Calculated properties

[PET-OMat-S (machine-learned potential)] ZnSiN2 (space group P3m1, no. 156), (0001) in-plane biaxial strain of +1.5%: minimum optical phonon frequency ω_min at the Γ point (imaginary modes negative) = 182.7 cm-1
[PET-OMat-S+D3(BJ) (machine-learned potential)] Ga2AlBN4 (space group Pm, no. 6): minimum optical phonon frequency ω_min at the Γ point (imaginary modes negative) = -112.6 cm-1
[PET-OMat-S (machine-learned potential)] AgCuCl2 (space group R-3m, no. 166): minimum optical phonon frequency ω_min at the Γ point (imaginary modes negative) = -46.16 cm-1
[SevenNet-l3i5 (machine-learned potential)] tetrataenite (NiFe), (001) in-plane biaxial strain of -2%: minimum optical phonon frequency ω_min at the Γ point (imaginary modes negative) = 184.1 cm-1
[PET-OMAD-S (machine-learned potential)] chalcopyrite CuGaSe2 (space group I-42d, no. 122), (001) in-plane biaxial strain of -0.8%: minimum optical phonon frequency ω_min at the Γ point (imaginary modes negative) = 58.36 cm-1
[GGA-PBEsol] M'-LuTaO4: minimum optical phonon frequency ω_min at the Γ point (imaginary modes negative) = 99.97 cm-1, mean high-frequency relative permittivity = 4.835, n∞ (orientational average) = 2.199 [experimental value: electronic permittivity = 4.18 (M'-type fergusonite, P2/a, ceramic, 300 K, infrared reflectivity fit)]
[GFN1-xTB (tight binding)] ScGa3O6 (space group Cm, no. 8): minimum optical phonon frequency ω_min at the Γ point (imaginary modes negative) = -148.1 cm-1
[GFN1-xTB (tight binding)] BAs (space group P6_3mc, no. 186), using the BP cell parameters: minimum optical phonon frequency ω_min at the Γ point (imaginary modes negative) = 120.7 cm-1
[GGA-PBEsol] rhombohedral Bi (space group R-3m), -1% biaxial strain in the (0001) plane: minimum optical phonon frequency ω_min at the Γ point (imaginary modes negative) = 70.57 cm-1
[GGA-PBE] RbNaTiF6 (space group F-43m, no. 216): minimum optical phonon frequency ω_min at the Γ point (imaginary modes negative) = 73.80 cm-1, mean high-frequency relative permittivity = 2.087
[LDA] ordered Cd0.25Hg0.75Se (space group P-43m, no. 215): minimum optical phonon frequency ω_min at the Γ point (imaginary modes negative) = 17.96 cm-1
[GGA-PBEsol] AlCu (space group P-6m2), +2% uniaxial strain along [1-100]: minimum optical phonon frequency ω_min at the Γ point (imaginary modes negative) = 182.8 cm-1
[GGA-PBEsol] ordered CdSe0.5Te0.5 (space group P3m1, no. 156), (0001) in-plane biaxial strain of +0.8%: minimum optical phonon frequency ω_min at the Γ point (imaginary modes negative) = 29.50 cm-1
[SevenNet-l3i5 (machine-learned potential)] MgPb4Se3Te2 (space group Cm, no. 8): minimum optical phonon frequency ω_min at the Γ point (imaginary modes negative) = -110.3 cm-1
[PET-OMat-S (machine-learned potential)] MgY4ScRh2 (space group R-3m, no. 166): minimum optical phonon frequency ω_min at the Γ point (imaginary modes negative) = -36.64 cm-1
[GGA-PBEsol] tetragonal perovskite SrHfO3 (remark: doubtful): minimum optical phonon frequency ω_min at the Γ point (imaginary modes negative) = -72.61 cm-1